Task: estimate the OFR2 result for LaN2 (space group I4/mmm).
Answer: calculated band gap E<sub>g</sub> 0.00 eV

Task: estimate the HISS result for VAl intermetallic (space group Cm).
Answer: calculated band gap E<sub>g</sub> 0.00 eV

Task: estimate the r²SCAN result for Cs<sub>2</sub>SbO<sub>3</sub>F (space group I4mm).
Answer: calculated band gap E<sub>g</sub> 1.36 eV

Task: estimate the HSE06 result for diamond-cubic Ge.
Answer: calculated band gap E<sub>g</sub> 0.83 eV

Q: What does optB88-vdW give for CuInO2 (space group Pna21)?
A: The calculated band gap E<sub>g</sub> is 0.24 eV.

Task: estimate the vdW-DF2 result for Mo<sub>2</sub>NiRh intermetallic (space group Pmm2) (in the unit cell of Mo<sub>2</sub>IrRh).
Answer: calculated band gap E<sub>g</sub> 0.00 eV

Task: estimate the DD-r²SCANH result for Ag<sub>3</sub>Au<sub>3</sub>TaNbS<sub>8</sub> (space group C222).
Answer: calculated band gap E<sub>g</sub> 2.31 eV

Task: estimate the r²SCAN result for Mg3Hg2ZnS6 (space group P3m1) (on the lattice of Cd3Hg2ZnS6).
Answer: calculated band gap E<sub>g</sub> 0.93 eV

Q: What does HSE06 give for NbRuCo<sub>2</sub> intermetallic (space group P4/mmm) (under +3% shear between [001] and [110])?
A: The calculated band gap E<sub>g</sub> is 0.00 eV.

Q: What does r²SCAN give for calcium lanthanum silicide (Ca<sub>2</sub>LaSi<sub>6</sub>) (space group P6/mmm)?
A: The calculated band gap E<sub>g</sub> is 0.00 eV.

Task: estimate the BEEF-vdW result for In<sub>4</sub>NAs<sub>2</sub>Bi (space group P3m1).
Answer: calculated band gap E<sub>g</sub> 0.00 eV

Task: estimate the HSE06 result for magnesium calcium zinc oxide (MgCaZn<sub>3</sub>O<sub>5</sub>) (space group Imm2).
Answer: calculated band gap E<sub>g</sub> 3.10 eV

Q: What does r²SCAN0 give for Cu<sub>2</sub>CdGeTe<sub>4</sub> (space group I-42m) (P = 1.5 GPa) (remark: doubtful)?
A: The calculated band gap E<sub>g</sub> is 1.49 eV.

Task: estimate the HSE06 result for Ga2SeTe2 (space group Imm2) (at 4 GPa).
Answer: calculated band gap E<sub>g</sub> 1.66 eV
As measured, Ga2SeTe2 (defect zincblende with ordered vacancy planes, F-43m) at ambient pressure has a band gap of 1.22 eV (optical transmission and reflectance).

Q: What does r²SCAN give for WNbCSn (space group P-6m2)?
A: The calculated band gap E<sub>g</sub> is 0.00 eV.

Task: estimate the HSE06 result for AuAg<sub>3</sub> intermetallic (space group Pmm2).
Answer: calculated band gap E<sub>g</sub> 0.00 eV